First-principles data

According to HSE06, cubic GeTe in Fm-3m has a computed least direct gap of 0.46 eV and a computed band gap with spin-orbit coupling of 0.31 eV. In the lab, GeTe (distorted rock salt, R3m) shows a band gap of 0.6 eV.
According to HSE06, triclinic WO3 has a computed least direct gap of 2.99 eV and a computed band gap with spin-orbit coupling of 2.96 eV. Measurements on it find a band gap of 2.6 eV (δ (triclinic), before transition to ε phase near -40 C).
According to HSE06, GeTeS in P21/c, No. 14 has a computed least direct gap of 1.99 eV.
At the HSE06 level, tetragonal InTe shows a computed least direct gap of 0.20 eV and a computed band gap with spin-orbit coupling of 0.15 eV. Experiment gives it a band gap of 0.22 eV (polycrystal, optical absorption) and a band gap of 0.4 eV (tetragonal TlSe-type, 77 K, scanning tunnelling spectroscopy).
According to HSE06, Nb2CaO4 in Pmma, No. 51 has a computed least direct gap of 1.96 eV.
At the HSE06 level, LiGe3SbTe5 in R3m, No. 160 shows a computed least direct gap of 1.18 eV and a computed band gap with spin-orbit coupling of 0.73 eV.
According to HSE06, RbGe3As3 in Pnma, No. 62 has a computed least direct gap of 1.55 eV and a computed band gap with spin-orbit coupling of 1.48 eV.
At the HSE06 level, InScTe3 in R3m, No. 160 shows a computed least direct gap of 1.71 eV.
According to HSE06, Ga2CuAsS2 in I-4m2, No. 119 has a computed least direct gap of 1.16 eV.
According to HSE06, Ti2BaO5 in C2, No. 5 has a computed least direct gap of 4.23 eV and a computed band gap with spin-orbit coupling of 3.70 eV. As measured, it has an optical gap of 3.4 eV (roughly, at an unstated temperature, from the optical absorption edge, on a single crystal).
According to r2SCAN+rVV10, orthorhombic CaZrO3 in Pnma has a computed least direct gap of 4.59 eV.
According to HSE06, Ca2Ba3Si2N6 in C2/c, No. 15 has a computed least direct gap of 2.81 eV, a density of 4.72 g/cm³ and an energy above competing phases of -30 meV/atom.
At the HSE06 level, ScWP3O12 in R-3, No. 148 shows a computed least direct gap of 3.85 eV.
According to HSE06, Ca3AsP2 in P-62m, No. 189 has a computed least direct gap of 1.71 eV, a computed band gap with spin-orbit coupling of 0.86 eV, a density of 2.85 g/cm³ and an energy above competing phases of 10 meV/atom.
According to HSE06, Nb4SnBa6O18 in R-3m, No. 166 has a computed least direct gap of 4.77 eV.
At the HSE06 level, RhMnSm2O6 in P-1, No. 2 (remark: 4f levels left out) shows a computed least direct gap of 2.17 eV.
According to HSE06, AgSrP in P63/mmc, No. 194 has a computed least direct gap of 0.88 eV, a density of 5.36 g/cm³ and an energy above competing phases of -65 meV/atom.
At the r2SCANh level, Ta6Ca4O19 in I23, No. 197 shows a computed least direct gap of 4.16 eV, a computed band gap with spin-orbit coupling of 4.17 eV, a density of 6.51 g/cm³ and an energy above competing phases of 118 meV/atom.
According to HSE06, ZnTl2F4 in I4/mmm, No. 139 has a computed least direct gap of 4.71 eV and a computed band gap with spin-orbit coupling of 4.52 eV.
At the HSE06 level, K2Si2O5 in C2/c shows a computed least direct gap of 5.92 eV.
According to r2SCAN+rVV10, 2H-WS2 in P63/mmc (no spin) has a computed least direct gap of 1.95 eV. Experiment gives WS2 (P63/mmc) a smallest direct gap of 1.97 eV (roughly, as the A exciton's energy, at an unstated temperature, by spectroscopic ellipsometry, on exfoliated multilayer flakes).
At the r2SCAN+rVV10 level, stannite-type HgCu2GeS4 shows a computed least direct gap of 0.32 eV. Experiment gives HgCu2GeS4 (high-temperature orthorhombic, Pmn21) a band gap of 1.6 eV.
At the HSE06 level, Cu2CdGeTe2S2 in C2 shows a computed least direct gap of 1.04 eV.
At the HSE06 level, Mg2Si5N8 in Cc, No. 9 shows a computed least direct gap of 4.78 eV.